First-principles data

- α-cristobalite SiO2(101) with 4.9 single silanols per nm², reaction O-InMe2* + H2Se → O-InMe(SeH)* + CH4 (co-reactant's ligand exchange; following O-H* + InMe3 → O-InMe2* + CH4; the grafted In is bonded to one O and one OH of the surface), 1.63 nm² cell: r2SCAN+rVV10 length of the new In-Se bond in the product 2.57 Å, length of the new H-O bond in the product 0.97 Å
- wurtzite AlN [P63mc], Si on Al's site next to interstitial N, charge -1, spin 1/2, about C1 symmetry, nucleus: Al with 4 N at 1.89 to 1.93 Å, 2.7 Å from the atom with the most spin: HSE (remark: this charge is never the stable one; the isotropic part lacks core polarization) isotropic ²⁷Al hyperfine coupling a -4.85 MHz, axial ²⁷Al hyperfine coupling b (A∥ = a + 2b) 6.30 MHz
- decomposition of surface-bound MoCl₅ to surface-bound MoCl₄ and Cl on Mo(321) already carrying 7.2 Cl adatoms per nm², simulation cell of 1.11 nm² in the surface plane: RPBE//rev-vdW-DF2 (remark: this method puts whole depositions too far uphill; the layer rearranges into a higher form than its reference, and a lower one may exist; an adsorbed state may be short-lived; it may split as it lands) reaction energy (each species adsorbed separately) -1.58 eV
- a free-standing (011) film of 12 cation layers cut from polar orthorhombic (Pca21) ZrO2, polar axis c, with 3 H2O taken up on each face and 1 × (H⁺ taken off on the positive face and H⁺ added on the negative face) per 38 Å² cell: one-shot HSE06 on r2SCAN+rVV10 orbitals and geometries (remark: not checked against measurements; the bare film is only metastable) energy change from the bare film (per cell, taking up H2O, negative if favorable) -8.719 eV
- AlLuSi [Cmcm]: RPBE lattice constant a 3.9989 Å, lattice constant b 10.1195 Å, lattice constant c 5.6556 Å; vs experiment: a = 3.96, b = 10.049, c = 5.607 Å (295 K, powder X-ray diffraction, on the paper's own axes)
- rutile TiO₂, Co_Ti, charge 0, spin 1/2, about C1 symmetry, nucleus: Ti with 6 O at 1.88 to 2.01 Å, 3.5 Å from the atom with the most spin: HSE (remark: a lower, rearranged state exists) net spin on the atom (in its Voronoi cell) -0.001 electrons, net p spin on the atom (in its PAW sphere) -0.001 electrons, net d spin on the atom (in its PAW sphere) -0.001 electrons
- amorphous In-Zn oxide (In:Zn = 2:1), Zn atom (bonded to 3 O; to 4 O without the defect; 2.50 Å from the defect) at an O vacancy holding two H (charge +2; as one H on metal and a hydroxyl; the missing O was bonded to 2 In and 2 Zn; nearest metals Zn at 2.2 Å, In at 2.2 Å, Zn at 2.3 Å, In at 2.6 Å and In at 2.9 Å): HSE06 on r2SCAN geometries (remark: such values missed their lab check; a learned potential made the glass; includes a lasting rearrangement of the glass) quadrupole coupling C_Q of ⁶⁷Zn 45.2 MHz
- m-HfO₂, W_Hf–Sn_Hf pair, charge -1, spin 1/2, about C1 symmetry, nucleus: O with 1 W at 2.12 Å, 2 Hf at 2.14 to 2.21 Å and 1 Sn at 2.38 Å, 2.12 Å from the atom with the most spin: HSE (remark: this charge is never the stable one; may be spin-contaminated) principal ¹⁷O hyperfine value (smallest in size) 41.0 MHz, principal ¹⁷O hyperfine value (middle in size) 47.7 MHz, principal ¹⁷O hyperfine value (largest in size) 70.9 MHz, core-polarization part of the isotropic ¹⁷O hyperfine coupling -5.92 MHz
- alpha-Al₂O₃ [R3̄c], Ge_Al–Ca_Al pair, charge +2, spin 1, about C1 symmetry, nucleus: O with 4 Al at 1.87 to 2.19 Å and 1 O at 2.14 Å, with the most spin: HSE principal ¹⁷O hyperfine value (smallest in size) 14.8 MHz, principal ¹⁷O hyperfine value (middle in size) 14.9 MHz, principal ¹⁷O hyperfine value (largest in size) -115 MHz, core-polarization part of the isotropic ¹⁷O hyperfine coupling 36.3 MHz
- 2×2 Si(111) (adatoms plus rest atoms), clean, etch step SF6(g) → 2 F (each on 1 Si) + SF4 (near the surface, with no covalent bond to it), with the surface's Si-Si parted (SF6 breaking its S-F bond), lateral cell area of 1.54 nm²: transition-state theory on RPBE//r2SCAN+rVV10 (remark: not checked against measurements) log10 of the rate of crossing the barrier in s⁻¹ (from the gas at 1 Torr, per free site, 25 °C) -1.9, log10 of the rate of crossing the barrier in s⁻¹ (from the gas at 1 Torr, per free site, 250 °C) 0.5, log10 of the rate of crossing the barrier in s⁻¹ (from the gas at 1 Torr, per free site, 600 °C) 2.1
- zinc blende ZnO doped with In on 8.33% of cation sites, charge-compensated by cation vacancies on 4.17% of cation sites, fully relaxed, single Zn₄₂In₄O₄₈ SQS: GGA-PBEsol (remark: not checked against measurements) energy relative to the wurtzite phase 12.8 meV per formula unit
- amorphous In-Ga-Zn oxide (In:Ga:Zn = 1:1:2), In atom (bonded to 6 O at 2.11 to 2.39 Å), defect-free, quenched sample 7: r²SCAN (remark: such values missed their lab check, which had only other elements; a learned potential made the glass) quadrupole coupling C_Q of ¹¹⁵In -131 MHz, field-gradient asymmetry η 0.78
- amorphous Ga₂O₃, O atom (bonded to 3 Ga; 3.50 Å from the defect) at interstitial H (charge -1; as a hydroxyl; nearest metals Ga at 2.4 Å, Ga at 2.5 Å, Ga at 2.7 Å, Ga at 2.9 Å and Ga at 3.2 Å): r²SCAN (remark: such values missed their lab check; a learned potential made the glass; metals trap two of the electrons; includes a lasting rearrangement of the glass) quadrupole coupling C_Q of ¹⁷O 5.80 MHz, field-gradient asymmetry η 0.35
- amorphous InGaO_x (In/Ga = 2/1), In atom (bonded to 5 O and 1 H; to 6 O without the defect; 1.92 Å from the defect) at an O vacancy holding one H (charge -1; as H on metal; the missing O was bonded to 2 In and 1 Ga; nearest metals In at 1.9 Å, In at 2.0 Å, Ga at 2.8 Å, In at 3.4 Å and In at 3.4 Å): r²SCAN (remark: such values missed their lab check, which had only other elements; a learned potential made the glass; it may ionize in a larger cell; metals trap two of the electrons, and in HSE06 such forms are almost never as stable as charge +1; includes a lasting rearrangement of the glass) quadrupole coupling C_Q of ¹¹⁵In -176 MHz, field-gradient asymmetry η 0.83
- amorphous InGaO_x (In/Ga = 1/5), O atom (bonded to 3 Ga; 3.17 Å from the defect) at an O vacancy holding one H (charge -1; as H on metal; the missing O was bonded to 3 Ga; nearest metals Ga at 2.0 Å, Ga at 2.2 Å, Ga at 2.2 Å, Ga at 3.4 Å and In at 3.5 Å): LAK on r2SCAN geometries (remark: such values missed their lab check; a learned potential made the glass; it may ionize in a larger cell; metals trap two of the electrons, and in HSE06 such forms are almost never as stable as charge +1) quadrupole coupling C_Q of ¹⁷O 5.10 MHz
- dissociation of adsorbed SiH₃N(CH₃)₂ into adsorbed SiH₂N(CH₃)₂ and adsorbed H on Ni-terminated δ-Ni₂Si(100), axes ordered b < a < c, at a PF₃ precoverage of 2.9 nm⁻², simulation cell of 1.05 nm² in the surface plane: optB88-vdW//rev-vdW-DF2 (remark: the same calculation in rev-vdW-DF2 missed its lab check on clean surfaces' barriers; the layer rearranges into a higher form than its reference, and a lower one may exist) energy of the transition state relative to the gas-phase reactant -1.87 eV, energy of the transition state less that on the clean surface, both relative to the gas 0.11 eV